Benchmark for C2H7ClN4S (P21/c)

Volume: calculated: r²SCAN+rVV10 10.35 Å³/atom | expt.: 10.93 Å³/atom (295 K, diffraction)